DFT results

compound, space group, theory, result, experimental value
CsGaO2, Fd-3m, DFT-r2SCAN, ion-clamped dielectric constant 3.22; frequency of the lowest-lying optical mode -137 cm-1; top of the phonon spectrum at Γ with the LO–TO correction applied 898 cm-1, -
RbHgF₃, No. 194, DFT-r2SCAN, ion-clamped dielectric constant 2.31; lowest optical phonon frequency ω_opt(Γ) 38 cm-1; top of the phonon spectrum at Γ with the LO–TO correction applied 526 cm-1, -
delafossite AgScO₂, No. 166, DFT-r2SCAN, ion-clamped dielectric constant 5.38; frequency of the lowest-lying optical mode 93 cm-1; top of the phonon spectrum at Γ with the LO–TO correction applied 689 cm-1; greatest of the three principal refractive indices 2.35; max. principal BEC of Sc 4.29 e, -
Bi(CO₃)(OH), No. 19, DFT-HSE06, ion-clamped dielectric constant 3.49; lowest optical phonon frequency ω_opt(Γ) 20 cm-1; top of the phonon spectrum at Γ with the LO–TO correction applied 3697 cm-1, -
Hf2ZrS6, C2/m, DFT-r2SCAN, ion-clamped dielectric constant 7.18; frequency of the lowest-lying optical mode 53 cm-1; top of the phonon spectrum at Γ with the LO–TO correction applied 347 cm-1; greatest of the three principal refractive indices 2.94; max. principal BEC of Zr 6.85 e, -
VRuAs, F-43m, DFT-r2SCAN, ion-clamped dielectric constant 25.45; frequency of the lowest-lying optical mode 217 cm-1; top of the phonon spectrum at Γ with the LO–TO correction applied 337 cm-1; greatest of the three principal refractive indices 5.04; average Ru BEC -7.61 e, -
wurtzite InAs, P63mc, HSE06+D3, ion-clamped dielectric constant 10.72; lowest optical phonon frequency ω_opt(Γ) 40 cm-1; top of the phonon spectrum at Γ with the LO–TO correction applied 249 cm-1, InAs (F-43m): electronic permittivity 12.3 (300 K)
TlAlO₂, No. 122, DFT-r2SCAN, ion-clamped dielectric constant 4.87; lowest optical phonon frequency ω_opt(Γ) -70 cm-1; top of the phonon spectrum at Γ with the LO–TO correction applied 904 cm-1, -
CaTaO₃(OH), No. 7, DFT-r2SCAN, ion-clamped dielectric constant 3.98; lowest optical phonon frequency ω_opt(Γ) 108 cm-1; top of the phonon spectrum at Γ with the LO–TO correction applied 3361 cm-1; mean wavenumber of the polar vibrational modes 155 cm-1, -
Li₃BeAsS, No. 129, DFT-r2SCAN, ion-clamped dielectric constant 5.86; lowest optical phonon frequency ω_opt(Γ) 65 cm-1; top of the phonon spectrum at Γ with the LO–TO correction applied 569 cm-1; lowest IR-active phonon frequency 65 cm-1; birefringence in the static limit 2.16, -
strontium orthotitanate (Sr₂TiO₄), No. 123, DFT-r2SCAN, ion-clamped dielectric constant 4.62; lowest optical phonon frequency ω_opt(Γ) 70 cm-1; top of the phonon spectrum at Γ with the LO–TO correction applied 737 cm-1; mean wavenumber of the polar vibrational modes 125 cm-1, "Sr2TiO4 (I4/mmm): electronic permittivity 4.5 (powder, infrared reflectivity fit)"
SrPb₂I₆, No. 162, DFT-r2SCAN, ion-clamped dielectric constant 4.73, -